Computed values

compound  space group  case  functional  volume [Å³ per atom]  experimental value
B2 RuAl  -  (110) in-plane biaxial strain of +1.5%  vdW-DF3-opt2  13.6  unstrained RuAl (Pm-3m): volume 13.39 Å³/atom (diffraction)
ScTaN2  R3m  -  r²SCAN  11.0  -
Sr2SiF8  C2/m  -  r2SCANh  14.0  -
WOCl4  I4  (001) in-plane biaxial strain of +1%  rVV10  23.5  unstrained WOCl4 (I4): volume 23.94 Å³/atom (diffraction)